Rb₄OBr₂ in I4/mmm by PET-MAD-S 1.6 (machine-learned potential) -> mean atomic volume 36.7 Å^3/atom; vs experiment: volume 36.52 Å³/atom (diffraction)
MgCdTe₂ in P4̄m2, at 1 GPa by r2SCAN meta-GGA -> mean atomic volume 33.6 Å^3/atom
AgInSb in Ima2 by optB88-vdW -> mean atomic volume 25.3 Å^3/atom
CdI3 in C2 by HSE06 hybrid DFT (remark: doubtful: it relaxed to a cell whose proportions differ from the given one's by over 8%) -> mean atomic volume 51.7 Å^3/atom
BeCd₃Se₂Te₂ in C2 by DFT (PBEsol) -> mean atomic volume 27.5 Å^3/atom
Sn₃SiO₈ in Immm by rigid-ion Morse (force field) -> mean atomic volume 11.1 Å^3/atom
AgSc₃As₂Se₂ in P4̄m2 by r²SCAN+SOC -> mean atomic volume 27.9 Å^3/atom
Hf₃N₄ in R3̄m by PET-OMAD-S (machine-learned potential) -> mean atomic volume 11.8 Å^3/atom; vs experiment: Hf3N4 (I-43d): volume 10.75 Å³/atom (diffraction)
InAlGa₂Se₆ in Cm by HSE06 hybrid DFT -> mean atomic volume 23.8 Å^3/atom
NbAgNi4 in F-43m by optPBE-vdW -> mean atomic volume 12.9 Å^3/atom
AgGa₃As₂Te₂ in P4̄m2 by r2SCAN meta-GGA -> mean atomic volume 26.5 Å^3/atom
Cs₃Rb₅Te₄ in Pm by HSE06 hybrid DFT -> mean atomic volume 50.1 Å^3/atom